{"formula": "niobium oxytrichloride", "sg": "P-42_1m", "case": "non-spin-polarized", "xc": "r2SCAN+rVV10", "cell volume per atom [Å3/atom]": 22.8, "measured": "NbOCl3 (P-421m): volume = 23.43 Å³/atom (diffraction)"}
{"formula": "ordered Zr0.2Ti0.8N", "sg": "R-3m", "case": "compare: mixture", "xc": "BEEF-vdW against the same mixture", "E(compound) − E(competing-phase mixture) in BEEF-vdW [meV/atom]": 34}